First-principles data

compound  symmetry  case  measured  theory  remark  V/N [A^3/atom]
tetragonal Sn2STe  P4/mmm  -  -  PBEsol  -  27.7
hexagonal HfSiC2  P63mc  uniaxial strain ε = -1.5% along [11-20]  -  CHGNet 0.3.0 (machine-learned potential)  -  12.7
orthorhombic LaAlO3  Imma  -  LaAlO3 (Pm-3m): volume = 11.08 Å³/atom (diffraction)  r2SCAN  -  10.9
tetragonal Ba2ZrNbO6  P4/mmm  -  -  PBE  -  14.6
Sc3GaN4  C2/m  at 6 GPa  -  PET-OMat-S (machine-learned potential)  -  10.8
trigonal IrCoNiSi6  P3m1  -  -  MACE-MPA-0 (machine-learned potential)  -  14.0
orthorhombic BaSrZrTiO6  Pmmm  at 4 GPa  -  rigid-ion Morse (force field)  -  13.2
orthorhombic AgCuAs2S2  Pmn21  -  -  PBEsol  -  20.8
GeSi2  P-3m1  -1.2% uniaxial strain along [1-100]  -  Tersoff (force field)  -  20.7
orthorhombic Ni2GeSi  Pmm2  uniaxial strain ε = -1% along [100]  -  r2SCAN  -  12.2
orthorhombic AuAg2Sn3  Fmm2  uniaxial strain ε = -1% along [100]  -  PBE+D3(BJ)  -  21.7
Sr3ZrHf2O9  P4/mmm  -  -  MACE-MPA-0 (machine-learned potential)  -  14.4
hexagonal NbMoN2  P63/mmc  -  -  MACE-MPA-0 (machine-learned potential)  -  10.4
monoclinic In2GaN3  Cc  -  -  RPBE  -  15.1
rhombohedral Na2HCl  R-3m  (10-10) biaxial strain, ε = +0.5%  -  PBEsol+D3(BJ)  -  17.4
monoclinic Li2MnO3  C2/m  -  Li2MnO3 (C2/c): volume = 8.30 Å³/atom (diffraction)  PET-OMat-S (machine-learned potential)  not the ground state  12.3
monoclinic Ta3NbC2  P21/m  -  -  MACE-MPA-0 (machine-learned potential)  -  13.9
monoclinic Rb4Pd3Ni3S8  C2  (001) biaxial strain, ε = -1%  -  SevenNet-0 (machine-learned potential)  -  24.5
rhombohedral CdZnS2  R3m  (0001) biaxial strain, ε = -3%  -  optB88-vdW  -  22.4
GaAlSb2  R3m  -  -  PET-OMat-S (machine-learned potential)  -  30.1
hexagonal HfMoN2  P-6m2  at 5 GPa  -  PET-OMAD-S (machine-learned potential)  -  10.5
rhombohedral InBNSb  R3m  -  -  PBEsol  -  17.1
hcp Os  -  at 2 GPa  Os (P63/mmc) at ambient pressure: volume = 13.98 Å³/atom (diffraction)  CHGNet 0.3.0 (machine-learned potential)  -  14.3
TaNb3V2C6  C2/m  +0.8% uniaxial strain along [010]  -  PBEsol  -  10.3